When Ag5Sr (P6/mmm) at ambient pressure is measured, the volume is 21.47 Å³/atom (diffraction).
Q: What does LDA give for cubic Ag5Sr (F-43m) (external pressure of 0.5 GPa)?
A: The volume is 19.2 Å^3/atom.

Q: What does PBEsol give for SrNb2S6 (C2/m)?
A: The volume is 25.0 Å^3/atom.

Q: What does vdW-DF3-opt2 give for ZrNbSe2Te2 (P2/m)?
A: The volume is 25.5 Å^3/atom.

Task: estimate the HSE06 result for rhombohedral Hg2Mg2S3Se (R3m) (-2% (11-20) biaxial strain).
Answer: volume 24.6 Å^3/atom